Crystal	Space group	Case	Method	Remark	Calculated band gap [eV]	expt.
AlB5N6	Amm2, no. 38	-	HSE03	-	3.52	-
InAlO3	R3c	-	r2SCAN	-	3.10	-
t-LaNbO4	-	+1.5% (001) biaxial strain	PBE	-	4.10	unstrained LaNbO4 (monoclinic fergusonite, C2/c): band gap = 4.35 eV (powder, UV-vis diffuse reflectance)
Sr3AsBi	Pm-3m	at 3 GPa	HSE06	-	0.38	-
Y2FeAlO6	Fm-3m, no. 225	-	LDA	-	0.00	-
MoSTe	F-43m, no. 216	-	PW91	-	0.00	-
Fe3Mn5Pt8	Amm2, no. 38	-	PBEsol	not the ground state	0.00	-
CaAgCoAs2	I-4m2, no. 119	-2.25% (110) biaxial strain	PBEsol	not the ground state	0.00	-
Pb5Ge7	Cm, no. 8	same cell size and shape as Sn5Ge7	PBEsol	-	0.00	-
Ga2TeSe	P3m1	+2.4% biaxial strain in the (0001) plane	HSE06@PBE	-	0.00	GaTe0.5Se0.5 (alloy, monoclinic, C2/m): band gap = 1.8 eV (nanostructure, photoluminescence)
ordered Si0.5Ge0.3Sn0.2	R3m, no. 160	uniaxial [0001] strain of -2.4%	LDA	-	0.00	-
Re2S2SeTe	P3m1	-	PBE+D3(BJ)	-	0.00	-
ZrTi6PtSi8	Pm, no. 6	uniaxial [001] strain of +2.25%	rSCAN	-	0.00	-
Ti4Co7Ge3Si3	R3m, no. 160	(0001)-plane biaxial strain: -3%, cell clamped out of plane	r2SCAN	-	0.00	-
ordered In0.5Ga0.5P	Pmn21, no. 31	-0.75% (001) biaxial strain	HSE06@PBE	-	1.57	unstrained In0.5Ga0.5P (alloy, F-43m): band gap = 1.85 eV (direct)
Ge4S2SeTe	Pm	Pm order with 44% unlike pairs	HSE06	-	0.56	-
LaCuOS	P4/nmm, no. 129	-1% (001) biaxial strain	WC	-	1.57	unstrained LaCuOS (tetragonal, P4/nmm): band gap = 3.14 eV (direct)
NbVO5	Cm, no. 8	+1.6% (001) biaxial strain	HSEsol	-	2.96	-
ZrPtS2Se2	-	sheet, +0.75% uniaxial strain in its plane, at right angles to a shortest lattice vector	HSE06@PBE	-	1.21	-
Ca2TiGeN4	I-4, no. 82	uniaxial [100] strain of -3%	LDA	-	2.72	-
ordered HgS0.5Te0.5	P-4m2, no. 115	(001)-plane biaxial strain: +1%, cell clamped out of plane	SCAN	-	0.00	-
beta-quartz GeO2	P6222	-	HSE06@PBE	-	4.86	GeO2 (rutile, P42/mnm): band gap = 4.6 eV
ordered In0.5Al0.5P0.5Sb0.5	Pmm2, no. 25	-	PBE	-	0.17	-
W2Mo2Se3Te5	P3m1	-	HSE06	-	0.98	-